Simulation summary

Crystal; Space group; System; Method; Volume per atom [A^3/atom]; measured
AlTa4C3 MAX phase; -; ε_biax = +2.4% in the (0001) plane; CHGNet 0.3.0 (machine-learned potential); 13.0; unstrained AlTa4C3 (P63/mmc): volume = 12.64 Å³/atom (293 K, diffraction)
intermetallic PtPd3; R-3m; -; EAM (force field); 14.7; -
HfSiCSn; Pmm2; -; PET-OMAD-S (machine-learned potential); 17.9; -
Mo4SSe7; Pm; ε_biax = +3% in the (001) plane; r2SCAN+D3(BJ); 21.1; -